Computed values

C3 P1 Zr4 in #166 by DFT-r2SCAN => cell length a 3.408 Å, c-axis length 34.27 Å, mass density 6.240 g/cm³, average distance from each atom to its closest neighbor 2.372 Å
Ag5 Li3 in #123, under 12 GPa pressure by DFT-r2SCAN (remark: doubtful) => cell length a 2.873 Å, c-axis length 14.05 Å
F11 O5 Sb7 in #5, under 5 GPa pressure by DFT-PBEsol => cell length a 13.28 Å, unit cell dimension b 5.205 Å, c-axis length 8.817 Å, mass density 6.262 g/cm³, average distance from each atom to its closest neighbor 2.103 Å, smallest first-neighbour distance of oxygen 2.037 Å
Ag1 Au1 Ga6 Ti8 in #139 by DFT-r2SCAN => cell length a 3.982 Å, c-axis length 31.79 Å, mass density 7.289 g/cm³, average distance from each atom to its closest neighbor 2.783 Å
Bi2 In4 S1 Se1 in #119 by DFT-r2SCAN => cell length a 6.075 Å, c-axis length 11.83 Å, mass density 7.514 g/cm³, average distance from each atom to its closest neighbor 2.838 Å
beta-Li3PO4 in Pmn21 by DFT-PBEsol => cell length a 6.097 Å, unit cell dimension b 5.229 Å, c-axis length 4.842 Å, mass density 2.491 g/cm³, average distance from each atom to its closest neighbor 1.693 Å, smallest first-neighbour distance of phosphorus 1.552 Å [lab value: a = 6.115, b = 5.239, c = 4.855 Å (diffraction, on the paper's own axes), density = 2.46 g/cm³ (lithiophosphate, measured specific gravity)]
Ag2 Se2 Si1 Te2 Zn1 in #5, uniaxial [100] strain of -2% by DFT-r2SCAN => cell length a 13.65 Å, unit cell dimension b 5.886 Å, c-axis length 5.808 Å, mass density 5.607 g/cm³, average distance from each atom to its closest neighbor 2.471 Å, smallest first-neighbour distance of silver 2.632 Å
Ta1 Ti5 in #189, uniaxial [0001] strain of -1.2% by DFT-r2SCAN => cell length a 5.094 Å, c-axis length 4.643 Å, mass density 6.688 g/cm³, average distance from each atom to its closest neighbor 2.873 Å, smallest first-neighbour distance of tantalum 2.870 Å, longest Ta–X distance (X = first-shell neighbor) 2.941 Å
GdCuOSe in P4/nmm by DFT-PBEsol => cell length a 3.876 Å, c-axis length 8.570 Å, mass density 8.144 g/cm³, average distance from each atom to its closest neighbor 2.366 Å [lab value: a = 3.927 Å]
H1 In1 S1 in #6 by HSE06+D3 => cell length a 3.869 Å, unit cell dimension b 10.46 Å, c-axis length 3.869 Å, mass density 3.621 g/cm³, average distance from each atom to its closest neighbor 1.925 Å, interaxial angle β in the conventional cell 120.0 degrees
As3 In5 S3 in #25 by DFT-r2SCAN => cell length a 4.191 Å, unit cell dimension b 12.54 Å, c-axis length 5.993 Å, mass density 4.720 g/cm³, average distance from each atom to its closest neighbor 2.517 Å
La4SnSe3 in I4/mmm by DFT-r2SCAN => cell length a 6.243 Å, c-axis length 12.48 Å, mass density 6.220 g/cm³, average distance from each atom to its closest neighbor 3.104 Å, smallest first-neighbour distance of lanthanum 3.076 Å, longest La–X distance (X = first-shell neighbor) 3.166 Å
Co1 Hf1 Si2 Zr1 in #119 by DFT-PBEsol => cell length a 3.803 Å, c-axis length 11.20 Å, mass density 7.888 g/cm³, average distance from each atom to its closest neighbor 2.508 Å
Ag1 Hf1 Pd6 in #65, P4/mmm-ordered by DFT-r2SCAN => cell length a 5.609 Å, unit cell dimension b 5.612 Å, c-axis length 7.981 Å, mass density 12.23 g/cm³, average distance from each atom to its closest neighbor 2.789 Å
Al2 Cr1 Fe5 in #139, uniaxial [001] strain of -1.2% by DFT-PBEsol => cell length a 3.956 Å, c-axis length 11.19 Å, mass density 7.308 g/cm³, average distance from each atom to its closest neighbor 2.402 Å, smallest first-neighbour distance of aluminum 2.460 Å, longest Al–X distance (X = first-shell neighbor) 2.803 Å
C8H20AsLiO4 in C2/c, at 6 GPa by r2SCAN+D3(BJ) => cell length a 11.71 Å, unit cell dimension b 7.222 Å, c-axis length 11.05 Å, mass density 1.866 g/cm³, average distance from each atom to its closest neighbor 1.193 Å, smallest first-neighbour distance of carbon 1.083 Å
IF5 in Cmc21 by HSE06+D3 (remark: doubtful: two programs disagree under rev-vdW-DF2) => cell length a 6.654 Å, unit cell dimension b 7.170 Å
SnPb7Se4Te4 in Pm by r2SCAN+rVV10 => cell length a 8.921 Å, unit cell dimension b 4.456 Å, c-axis length 13.37 Å, mass density 7.923 g/cm³, average distance from each atom to its closest neighbor 3.073 Å, interaxial angle β in the conventional cell 109.1 degrees
Co1 Mn1 Pt1 Ti1 in #47 by DFT-PBEsol => cell length a 3.585 Å, unit cell dimension b 3.778 Å, c-axis length 3.848 Å, mass density 11.37 g/cm³, average distance from each atom to its closest neighbor 2.604 Å
Fe3 Ru1 Ti4 in #139, under 8 GPa pressure by DFT-r2SCAN => cell length a 4.160 Å, c-axis length 23.55 Å, mass density 7.499 g/cm³, average distance from each atom to its closest neighbor 2.538 Å, smallest first-neighbour distance of ruthenium 2.562 Å, longest Ru–X distance (X = first-shell neighbor) 2.564 Å
Co2 Sb2 Zr1 in #164, under 3 GPa pressure by DFT-r2SCAN => cell length a 4.295 Å, c-axis length 5.575 Å, mass density 8.440 g/cm³, average distance from each atom to its closest neighbor 2.572 Å, smallest first-neighbour distance of antimony 2.520 Å, longest Sb–X distance (X = first-shell neighbor) 2.621 Å
Ba2LaRuO6 in P-1 by DFT-HSE06 => cell length a 6.007 Å, unit cell dimension b 6.005 Å, c-axis length 6.041 Å, mass density 6.539 g/cm³, average distance from each atom to its closest neighbor 2.149 Å, smallest first-neighbour distance of lanthanum 2.348 Å
C2H2N2O in #62, under 4 GPa pressure by HSE06+D3 => cell length a 8.375 Å, unit cell dimension b 4.612 Å, c-axis length 6.796 Å, mass density 1.772 g/cm³, average distance from each atom to its closest neighbor 1.117 Å, smallest first-neighbour distance of carbon 1.148 Å [lab value: C2H2N2O (Pnma): a = 8.519, b = 5.427, c = 7.235 Å (single crystal, 293 K, single-crystal X-ray diffraction, on the paper's own axes)]
Al8 Nb1 Ti3 in #8 by DFT-r2SCAN => cell length a 7.818 Å, unit cell dimension b 7.969 Å, c-axis length 6.381 Å, mass density 3.970 g/cm³, average distance from each atom to its closest neighbor 2.714 Å, interaxial angle β in the conventional cell 107.8 degrees